Calculated properties

kagome FeGe, -3% biaxial strain in the (10-10) plane / r2SCAN / lattice constant c 3.987 Å / ρ_calc 7.560 g/cm³ / mean distance to the closest neighbouring atom 2.429 Å / shortest Ge–neighbor distance in the first coordination shell 2.418 Å / longest center-to-vertex distance in the Ge coordination polyhedron 2.506 Å / out-of-plane strain normal to (10-10) 1.676 %; vs measured: unstrained FeGe (P6/mmm): a = 4.998, c = 4.051 Å (single crystal, 293 K, single-crystal X-ray diffraction)
Na3As-type Li3P / r2SCAN / lattice constant c 7.546 Å / ρ_calc 1.482 g/cm³; vs measured: a = 4.273, c = 7.594 Å (Na3As type), density 1.43 g/cm³ (hexagonal)
Ba2As (space group I4/mmm, No. 139) / PBEsol / lattice constant c 17.80 Å / ρ_calc 5.425 g/cm³ / mean distance to the closest neighbouring atom 3.309 Å; vs measured: a = 5.13, c = 17.36 Å (diffraction)
CdSiF6 (space group R-3, No. 148), +1% biaxial strain in the (10-10) plane / HSE06 / lattice constant c 13.71 Å / ρ_calc 3.879 g/cm³ / mean distance to the closest neighbouring atom 1.760 Å / shortest F–neighbor distance in the first coordination shell 1.691 Å / longest center-to-vertex distance in the F coordination polyhedron 1.692 Å / out-of-plane strain normal to (10-10) -0.502 %
NaBiZr2O6 (space group R3) / HSE06 (remark: doubtful: two programs disagree under PBEsol) / lattice constant c 14.42 Å
LiBrF4 (space group I-4) / PBEsol (remark: doubtful) / lattice constant c 4.614 Å
LiRh (space group P-6m2, No. 187) / r2SCAN (remark: doubtful: two programs disagree under PBEsol) / lattice constant c 4.321 Å; vs measured: a = 2.649, c = 4.359 Å (LiRh type)
BaSrMg4Ag6 (space group P6/mmm, No. 191), +4.5% biaxial strain in the (10-10) plane / r2SCAN / lattice constant c 9.282 Å / ρ_calc 5.423 g/cm³ / mean distance to the closest neighbouring atom 2.965 Å / shortest Mg–neighbor distance in the first coordination shell 2.832 Å / longest center-to-vertex distance in the Mg coordination polyhedron 2.964 Å / out-of-plane strain normal to (10-10) -3.049 %
CuAgCoBr4 (space group I-4, No. 82), +1.5% uniaxial strain along [110] / HSE06 / lattice constant c 10.95 Å / ρ_calc 4.403 g/cm³ / mean distance to the closest neighbouring atom 2.480 Å / shortest Ag–neighbor distance in the first coordination shell 2.728 Å / longest center-to-vertex distance in the Ag coordination polyhedron 2.728 Å
AgZnVO4 (space group I-4), +0.8% biaxial strain in the (100) plane / HSE06 / lattice constant c 8.250 Å / ρ_calc 4.336 g/cm³ / mean distance to the closest neighbouring atom 1.838 Å / shortest Ag–neighbor distance in the first coordination shell 2.399 Å / longest center-to-vertex distance in the Ag coordination polyhedron 2.404 Å / out-of-plane strain normal to (100) -0.908 %
TiSiC2 (space group P-4m2, No. 115), +2.4% uniaxial strain along [100] / r2SCAN / lattice constant c 4.571 Å / ρ_calc 3.487 g/cm³ / mean distance to the closest neighbouring atom 1.946 Å / shortest C–neighbor distance in the first coordination shell 1.910 Å / longest center-to-vertex distance in the C coordination polyhedron 2.041 Å / average lateral strain -0.545 %
Cs2RbMg3H9 (space group R-3m, No. 166), -1% uniaxial strain along [11-20] / HSE06 / lattice constant c 22.22 Å / ρ_calc 2.985 g/cm³ / mean distance to the closest neighbouring atom 2.212 Å / shortest Rb–neighbor distance in the first coordination shell 3.045 Å / longest center-to-vertex distance in the Rb coordination polyhedron 3.169 Å / average lateral strain 0.171 %
ordered In0.25Al0.75Sb (space group I-42m, No. 121), -1% biaxial strain in the (100) plane / r2SCAN / lattice constant c 12.40 Å / ρ_calc 4.657 g/cm³ / mean distance to the closest neighbouring atom 2.682 Å / shortest In–neighbor distance in the first coordination shell 2.811 Å / longest center-to-vertex distance in the In coordination polyhedron 2.811 Å / out-of-plane strain normal to (100) 0.961 %
Na3TeO3F3 (space group R3, No. 146) / r2SCAN (remark: doubtful: two programs disagree under PBEsol) / lattice constant c 14.39 Å
Sr2ScSbO6 (space group I4/m, No. 87), -0.8% biaxial strain in the (110) plane / r2SCAN / lattice constant c 8.061 Å / ρ_calc 5.646 g/cm³ / mean distance to the closest neighbouring atom 2.108 Å / shortest Sc–neighbor distance in the first coordination shell 2.062 Å / longest center-to-vertex distance in the Sc coordination polyhedron 2.096 Å / out-of-plane strain normal to (110) 0.495 %; vs measured: unstrained Sr2ScSbO6 (tetragonal): density 5.49 g/cm³
CMo2 (space group P-3m1, No. 164), -1.5% biaxial strain in the (10-10) plane / r2SCAN / lattice constant c 4.578 Å / ρ_calc 9.217 g/cm³ / mean distance to the closest neighbouring atom 2.095 Å / shortest Mo–neighbor distance in the first coordination shell 2.095 Å / longest center-to-vertex distance in the Mo coordination polyhedron 2.116 Å / out-of-plane strain normal to (10-10) 1.095 %; vs measured: unstrained CMo2 (CMo2 type, hexagonal, P-3m1): density 9.06 g/cm³ (x-ray); unstrained CMo2 (CMo2 type, pseudohexagonal, P-3m1): a = 3.002, c = 4.729 Å